- ilmenite-type magnesium metasilicate: DFT-PBEsol bulk modulus B_0 200 GPa; vs measured: bulk modulus 212 GPa (ilmenite, Brillouin scattering)
- CErFe in P4_2/mmc, no. 131: DFT-r2SCAN altermagnetic (AM) stabilisation energy ΔE = min(E_non-AM) − min(E_AM) -145.4 meV per magnetic atom